Calculated properties

With r2SCAN, we obtain for quaternary Heusler AlCoFeV a calculated electronic band gap of 0.00 eV.
With HSE06, we obtain for HfMgN2 in I41/amd, #141 a calculated electronic band gap of 1.78 eV.
Calculations on H3Ti in P63/mmc, #194 with r2SCAN yield a calculated electronic band gap of 0.00 eV.
With r²SCAN+rVV10, we obtain for Cs2S2 in Immm, #71 a calculated electronic band gap of 1.91 eV.
Calculations on Cl5La4Rh in Immm, #71 with HSE06 yield a calculated electronic band gap of 0.00 eV.
With HSE06, we obtain for alpha-LiO8PrW2 (remark: 4f levels left out) a calculated electronic band gap of 5.12 eV.
With an optimally tuned hybrid with spin-orbit coupling, we obtain for BeF6RbSb in P21, #4 a calculated electronic band gap of 9.39 eV.
With HSE06, we obtain for B2C2Mg in P-3m1, #164 a calculated electronic band gap of 3.01 eV.
With r²SCAN+rVV10, we obtain for CsAgC4Cl2 in P21/m a calculated electronic band gap of 0.00 eV.
With DD-r²SCANH with spin-orbit coupling, we obtain for wurtzite-derived N3PZn2 a calculated electronic band gap of 4.76 eV. Measurements on it find a band gap of 3.8 eV (powder, 295 K, diffuse reflectance).
Calculations on H4LiMg in R-3m, #166 with r2SCAN yield a calculated electronic band gap of 0.00 eV.
With HSE06, we obtain for CaO6TeZr in P321, #150 a calculated electronic band gap of 5.13 eV.
Calculations on ORb2 in Pnma, #62 with HSE06 yield a calculated electronic band gap of 3.39 eV.
With HSE06, we obtain for BaBeO6Si2 in Cc, #9 a calculated electronic band gap of 4.97 eV.
With PBE, we obtain for CsSbP2S6 in P21 a calculated electronic band gap of 2.27 eV.
Calculations on N3V3Zr2 in C2, #5 with PBE yield a calculated electronic band gap of 0.00 eV.
Calculations on MgTa2S4 in Pnnm with HSE06 yield a calculated electronic band gap of 0.89 eV.
Calculations on O3Tl2 in R-3c, #167 with HSE06 yield a calculated electronic band gap of 0.00 eV. As measured, O3Tl2 (Ia-3) has an optical gap of 1.6 eV.
With r²SCAN+U, we obtain for ZrMoI2Br4 in C2/m a calculated electronic band gap of 0.64 eV.
With HSE06, we obtain for As3CuSr2Zn2 in P63/mmc, #194 a calculated electronic band gap of 0.62 eV.
With HSE06, we obtain for CsHSO4·H2O in P21, #4 a calculated electronic band gap of 7.32 eV.
Calculations on GaI2K in P4/mmm, #123 with HSE06 yield a calculated electronic band gap of 2.62 eV.
Calculations on La(OH)3·H2O in Pm, #6 with r²SCAN+D4 yield a calculated electronic band gap of 5.16 eV.
With HSE06, we obtain for Ca2I6InRb in P21/m, #11 a calculated electronic band gap of 4.10 eV.